Task: estimate the PET-OMAD-S (machine-learned potential) result for Y$_{3}$ZrTi$_{2}$N$_{6}$ (C2/m).
Answer: volume 11.9 Å³/atom

Q: What does GGA-PBEsol give for CoGa2Al6 (P-62m)?
A: The formation energy is -0.18 eV/atom.

Task: estimate the PET-OMat-S (machine-learned potential) result for stannite-type Cu$_{2}$MnSnS$_{4}$ (+1% equibiaxial strain in (110)).
Answer: energy relative to the unstrained cell 1.460 meV/atom and mean in-plane stress, positive in tension 1.130 GPa

Task: estimate the r2SCAN meta-GGA result for thortveitite (Sc$_{2}$Si$_{2}$O$_{7}$) (under 6 GPa pressure).
Answer: lowest optical phonon at the zone centre (negative if imaginary) 138.4 cm⁻¹, mean lattice thermal conductivity at 300 K 10.07 W/(m K) and mean lattice thermal conductivity at 300 K with a single isotope of each element 10.09 W/(m K)
In experiments on Sc2Si2O7 (C2/m) at ambient pressure, the thermal conductivity is 9.3 W/(m K) (polycrystal, 295 K, steady-state thermoreflectance).

Q: What does PET-OMat-S (machine-learned potential) give for Ti$_{2}$RhNi (P4/mmm) (in the Sc$_{2}$RhNi lattice) (remark: without LO-TO splitting)?
A: The highest zone-center phonon frequency is 222 cm-1.

Task: estimate the GGA-PBEsol result for Na$_{2}$LaBiSe$_{3}$S (Pm).
Answer: volume 26.3 Å³/atom

Q: What does HSE06+D3(BJ) give for BrF$_{5}$ (Cmc2$_{1}$)?
A: The lowest optical phonon at the zone centre (negative if imaginary) is -26.19 cm⁻¹.

Q: What does HSE06+D3(BJ) give for Na2Ga2S3Se (P3m1) (at 3 GPa) (remark: without LO-TO splitting)?
A: The highest zone-center phonon frequency is 377 cm-1.

Q: What does GW (G0W0@r²SCAN) give for ZrSn$_{3}$S$_{6}$Se$_{2}$ (R$\bar{3}$m)?
A: The calculated smallest direct gap is 1.552 eV.

Q: What does HSE12s give for In2PSb (C2/m)?
A: The volume is 24.1 Å³/atom.

Task: estimate the GGA-PBEsol result for Fe6SiGe2 (P-62m).
Answer: lattice constant a 6.445 Å, lattice constant c 2.930 Å, density 8.008 g/cm³ and mean distance to the nearest neighbour 2.357 Å

Task: estimate the GGA-PBEsol result for Pd$_{4}$Zn$_{2}$CdSn (P4/mmm).
Answer: lowest optical phonon at the zone centre (negative if imaginary) 58.55 cm⁻¹

Task: estimate the optB88-vdW result for β-Y$_{2}$Si$_{2}$O$_{7}$ (C2/m).
Answer: formation energy -3.55 eV/atom

Q: What does HSE06+BSE give for Ca$_{2}$FeO$_{3}$ (P$\bar{3}$m1)?
A: The binding energy of the lowest direct exciton is 2.365 eV and the energy of the lowest bright exciton is 2.440 eV.

Q: What does r2SCAN meta-GGA give for Ag4Co (I4/m)?
A: The density is 9.968 g/cm³, the mean distance to the nearest neighbour is 2.673 Å, the lattice constant a is 7.503 Å, the lattice constant c is 2.902 Å and the mean distance from the Ag site to its 2 nearest neighbours is 2.673 Å.

Q: What does r2SCAN meta-GGA give for Cd$_{5}$ZnS$_{5}$Te (Cm) (remark: without LO-TO splitting)?
A: The highest zone-center phonon frequency is 332 cm-1.